* Al3GaS6 [Cm]: SevenNet-0 (machine-learned potential) mean atomic volume 25.0 Å3/atom
* Sc4Ti2Zn7 [R3m]: GGA-PBEsol mean atomic volume 16.7 Å3/atom
* RuRhCoNi2 [Cm]: GGA-PBEsol mean atomic volume 11.6 Å3/atom
* KLiCu2Cl4 [I222]: r²SCAN mean atomic volume 23.7 Å3/atom
* Mn12Ge2SnSi [Fm-3]: r2SCAN+rVV10 mean atomic volume 15.0 Å3/atom
* La3Ni3Ge2 [Cmcm]: r²SCAN mean atomic volume 22.2 Å3/atom
* Fe2Si8As3P5 [P1]: r²SCAN mean atomic volume 16.6 Å3/atom
* Hf2Mo3Ge4 [P21/c]: PET-OMAD-S (machine-learned potential) mean atomic volume 16.2 Å3/atom
* MgGeAsP [I212121]: LDA mean atomic volume 22.6 Å3/atom
* HfAuCuIn [F-43m]: GGA-PBEsol mean atomic volume 17.4 Å3/atom
* BeCu2GeSe4 [Amm2]: r²SCAN mean atomic volume 20.4 Å3/atom
* Ir4Co [R-3m]: GGA-PBEsol mean atomic volume 13.4 Å3/atom
* LaPtAuAl2 [P4/nmm]: PET-OMAD-S (machine-learned potential) mean atomic volume 19.7 Å3/atom
* K5PdAgO2 [P4/mmm]: r²SCAN mean atomic volume 29.0 Å3/atom
* WMo2CrC4 [Pmm2]: GGA-PBEsol mean atomic volume 9.7 Å3/atom
* Y4Ir2Pd [C2/m]: HISS mean atomic volume 22.7 Å3/atom
* Ru2Rh2Co3 [Cm]: GGA-PBEsol mean atomic volume 12.4 Å3/atom
* orthorhombic perovskite ScAlO3: r2SCAN+D3(BJ)-ATM mean atomic volume 9.2 Å3/atom [measured: volume 9.30 Å³/atom (293 K, diffraction)]
* Hf2Au2In [P42/mnm]: MACE-MPA-0 (machine-learned potential) mean atomic volume 20.3 Å3/atom
* BaMg2AuZn [I4mm]: PET-OMat-S (machine-learned potential) mean atomic volume 26.1 Å3/atom
* VCuAu [Ama2]: GGA-PBEsol mean atomic volume 13.9 Å3/atom
* InGaAlP3 [Cmc21]: HSE06 mean atomic volume 22.1 Å3/atom
* Sr3CaZr4O12 [Pm]: PET-MAD-S 1.6 (machine-learned potential) mean atomic volume 13.6 Å3/atom
* Mo8AlCdGe2C4 [Imm2]: r²SCAN mean atomic volume 13.6 Å3/atom